Calculated properties

At the r2SCAN level, monoclinic Ni2Cu3 in C2/m shows a calculated electronic band gap of 0.00 eV.

According to PBEsol, B2 PtAl in Pm-3m has a calculated electronic band gap of 0.00 eV. In experiments on PtAl (cubic chiral B20 (FeSi type), P213), the band gap is 0 eV (metallic, no gap).

According to LDA, zinc-blende AlSb (-1.5% biaxial strain in the (001) plane) has a calculated electronic band gap of 0.98 eV. Experimentally, unstrained AlSb (zincblende, F-43m) has a band gap of 1.65 eV.

According to r²SCAN+D3(BJ)-ATM, trigonal Al5GaP6 in P31m has a calculated electronic band gap of 2.04 eV.